{"compound": "tantalum tungsten hafnium sulfide (TaW2HfS8)", "space_group": "P-6m2", "method": "PBE", "remark": "doubtful: it includes the strain energy of another functional's geometry", "formation energy [eV/atom]": -1.03}
{"compound": "hcp silver", "system": "-0.5% [0001] uniaxial strain", "experiment": "unstrained Ag (P63/mmc): volume = 17.81 Å³/atom (diffraction)", "method": "PET-OMAD-S (machine-learned potential)", "volume [Å³/atom]": 16.6}
{"compound": "hafnium platinum silicide (HfPtSi)", "space_group": "F-43m", "method": "PBEsol", "static dielectric constant": 19.1}
{"compound": "magnesium cadmium zinc telluride (MgCdZn2Te4)", "space_group": "P3m1", "method": "MACE-MPA-0 (machine-learned potential)", "shear modulus (Hill average) [GPa]": 15.80, "Young's modulus (Hill average) [GPa]": 41.86, "elastic constant C11 [GPa]": 61.62, "elastic constant C12 [GPa]": 31.69, "elastic constant C13 [GPa]": 23.78, "elastic constant C33 [GPa]": 76.70}
{"compound": "CuCoPtNi intermetallic", "space_group": "Pmmm", "system": "-0.75% isotropic strain within the (100) plane", "method": "LDA", "magnetic moment [μB/atom]": 0.61}
{"compound": "trigonal tellurium", "method": "PBE", "lowest optical phonon at the zone centre (negative if imaginary) [cm⁻¹]": 82.00}
{"compound": "Ga2AlSb3", "space_group": "P3m1", "method": "PBE0@PBE", "calculated smallest direct gap [eV]": 1.482}
{"compound": "strontium lanthanum gallate", "space_group": "I4mm", "system": "+1.5% isotropic strain within the (110) plane", "method": "vdW-DF-cx", "calculated band gap [eV]": 3.34}
{"compound": "HgGaSeTe", "space_group": "P-6m2", "method": "r2SCAN+rVV10", "calculated band gap [eV]": 0.00}
{"compound": "Sn2GeSe6", "space_group": "P-31m", "method": "rev-vdW-DF2", "lowest optical phonon at the zone centre (negative if imaginary) [cm⁻¹]": 48.21}
{"compound": "ordered Hf0.5Zr0.5Se2", "system": "two-dimensional crystal, +1% equibiaxial in-plane strain", "method": "HSE06@PBE", "ionization potential [eV]": 5.99}
{"compound": "AlBN2", "space_group": "P3m1", "system": "-2% isotropic strain within the (0001) plane", "method": "HSE06@PBE", "calculated smallest direct gap [eV]": 6.119}
{"compound": "cobalt nickel telluride (CoNiTe2)", "space_group": "P-3m1", "system": "+1% [0001] uniaxial strain", "method": "PBE", "volume [Å³/atom]": 18.1}
{"compound": "yttrium scandium indium nitride (YSc2InN4)", "space_group": "P4mm", "system": "-2.25% (001) biaxial strain, out-of-plane dimension fixed", "method": "r2SCAN", "lowest optical phonon at the zone centre (negative if imaginary) [cm⁻¹]": 116.8}
{"compound": "PVSe4", "space_group": "P-6m2", "method": "optB88-vdW", "calculated band gap [eV]": 0.00}
{"compound": "TaW", "space_group": "Cmmm", "system": "-1.5% uniaxial strain along [001]", "method": "PBEsol", "density of states within about 0.2 eV of the Fermi level [states/eV per atom]": 0.731, "mean Fermi velocity [10⁵ m/s]": 6.499, "energy relative to the unstrained cell [meV/atom]": 2.707, "uniaxial stress, positive in tension [GPa]": -3.584}
{"compound": "Ta5SbAs3", "space_group": "Cm", "method": "PBEsol", "shortest distance from As to its first shell of neighbours [Å]": 2.602, "longest distance from As to its first shell of neighbours [Å]": 2.910}
{"compound": "wurtzite ZnSe", "space_group": "P63mc", "system": "-1.5% biaxial strain in the (0001) plane", "experiment": "unstrained ZnSe (hexagonal, P63mc): band gap = 2.79 eV", "method": "LDA", "calculated band gap [eV]": 1.13}
{"compound": "monoclinic silver carbonate", "system": "+4.5% isotropic strain within the (100) plane", "method": "PBEsol", "remark": "without LO-TO splitting", "highest zone-center phonon [cm-1]": 1479}
{"compound": "PtRh2Ni3Al6 intermetallic", "space_group": "Pmm2", "system": "+1.5% isotropic strain within the (100) plane", "method": "PBEsol", "volume [Å³/atom]": 12.9}
{"compound": "Ga", "space_group": "C2/c", "method": "WC", "remark": "doubtful", "mean Fermi velocity [10⁵ m/s]": 13.81}
{"compound": "scandium gold silicide (ScAuSi)", "space_group": "P-6m2", "system": "-1.5% isotropic strain within the (0001) plane", "method": "AM05", "remark": "doubtful: the average over energy may be far from the value at the Fermi level itself, and can even change the other way", "density of states within about 0.2 eV of the Fermi level [states/eV per atom]": 0.361}
{"compound": "barium bismuth tantalum oxide (Ba2BiTaO6)", "space_group": "Fm-3m", "experiment": "Ba2BiTaO6 (R-3): band gap = 3.2 eV (film, 40 nm, optical absorption)", "method": "HSEsol", "calculated smallest direct gap [eV]": 3.554}
{"compound": "tetragonal dimolybdenum nitride", "system": "-1.5% (001) biaxial strain, out-of-plane dimension fixed", "experiment": "unstrained Mo2N (phase not stated): band gap = 0 eV (a metal, no gap)", "method": "PBEsol", "calculated band gap [eV]": 0.00}